When full-Heusler Fe2VSn is calculated with HSE06 (remark: in its own antiferromagnetic order), the total magnetic moment per atom is 0.00 μB/atom.
When Mg3Al2Si3O12 in Ia-3d (with r2SCAN cell and atomic positions) is calculated with evGW0, the calculated minimum vertical gap between the valence and conduction bands is 9.03 eV. Experiment gives it a band gap of 8.7 eV (pyrope, 300 K, normal-incidence specular reflectance).
When cubic Cs2AgBiBr6 is calculated with HSE06+D3 (remark: the highest polar mode's), the ωTO(Γ) is 149 cm-1.
When YbAs in Fm-3m is calculated with r²SCAN0, the atomic volume is 24.9 Å^3/atom. In the lab, it shows a volume of 23.12 Å³/atom (diffraction).
When sphalerite ZnSe is calculated with revTPSS, the calculated minimum vertical gap between the valence and conduction bands is 1.44 eV. Experimentally, it has a band gap of 2.6 eV (0 K).
When aluminum vanadium sulfide (AlV4S8) in F-43m is calculated with revPBE+D3, the spin magnetic moment of V is 0.58 μB.
We ran r²SCAN on the Ru-Ga compound RuGa2 in Fddd and found that its lattice parameter along the a axis is 4.726 angstrom, its b lattice parameter is 8.186 angstrom and its lattice constant c is 8.682 angstrom. When it is measured, a = 8.19, c = 8.712 Å (orthorhombic TiSi2 type, ceramic, powder XRD, on the paper's own axes).
We ran revPBE on hauerite (MnS2) and found that its atomic volume is 18.8 Å^3/atom. Measurements on MnS2 (Pa-3) find a volume of 18.76 Å³/atom (diffraction).
When rocksalt LaS in Fm-3m is calculated with r²SCAN, the lattice parameter along the a axis is 5.888 angstrom. In experiments on it, a = 5.854 Å (cubic).
We ran HSEsol on Sr4V2O4(Se2O5)(SeO3)4 in Fdd2 and found that its calculated VBM–CBM gap is 4.23 eV. As measured, Sr4V2O4(Se2O5)(SeO3)4 (Fdd2) has a band gap of 2.66 eV (powder, UV-vis diffuse reflectance).
We ran HSE06 on vysotskite (PdS) and found that its ΔEf is -0.53 eV atom⁻¹. As measured, it has a formation enthalpy of -75 kJ/mol.
We ran OFR2 on orthorhombic PdSe2 in Pbca (remark: the same as without the splitting, since it is a metal in OFR2) and found that its NAC-corrected ω_max at Γ is 260 cm-1.
When wulfenite (PbMoO4) in I41/a is calculated with r²SCAN+D3 (remark: D3 may have made this false), the atomic volume is 14.8 Å^3/atom. When PbMoO4 (I41/a) is measured, the volume is 14.90 Å³/atom (diffraction).
We ran PBE0 on Sr3Cu2Sc2O5S2 in I4/mmm and found that its calculated minimum vertical gap between the valence and conduction bands is 3.75 eV. Experiment gives Sr3Cu2Sc2O5S2 (I4/mmm) a band gap of 3.3 eV (polycrystal, 295 K, diffuse reflectance).
We ran r²SCAN, Reuss's bound at 300 K on cubic SrGeO3 and found that its incompressibility is 180 GPa. Experimentally, it has a bulk modulus of 194 GPa (powder X-ray diffraction in a diamond anvil cell).
We ran HSE06 on cubic GaSb and found that its θD is 275 K. When GaSb (F-43m) is measured, the Debye temperature is 265 K (bulk value).